formula & symmetry & theory & lowest direct HSE06+G0W0 bandgap [eV] & excess of the smallest direct quasiparticle bandgap over the fundamental one in one-shot GW from HSE06 [eV] & experiment \\
\hline
Tl2Ge2Se5 & C2/c & G0W0 from HSE06 & 2.74 & 0.09 & - \\
Ag2InGaTe4 & I-4 & G0W0 from HSE06 & 1.32 & 0.00 & AgGa0.5In0.5Te2 (alloy, I-42d): band gap 1.12 eV (film, 295 K, optical absorption edge) \\
Hg3Se2Cl2 & I2_13 & G0W0 from HSE06 & 3.58 & 0.06 & band gap 3.2 eV \\
Ga2Si2O7 & P2_1/c & G0W0 from HSE06 & 7.69 & 0.10 & - \\
Rb2LiVS4 & Fddd & G0W0 from HSE06 & 3.47 & 0.00 & - \\
K2Pb2O3 & I2_13 & G0W0 from HSE06 & 3.25 & 0.11 & - \\
Ca2MgHgS4 & I-42m & G0W0 from HSE06 & 3.89 & 0.07 & - \\
Cs2Ta3Br9 & C2/m & G0W0 from HSE06 & 2.92 & 0.04 & - \\
ordered MgTe0.5Se0.5 & P-4m2 & G0W0 from HSE06 & 3.83 & 0.00 & - \\
scheelite calcium tungstate & - & G0W0 from HSE06 & 6.91 & 0.00 & - \\
MgHgZn2Se4 & I-42m & G0W0 from HSE06 & 2.44 & 0.00 & - \\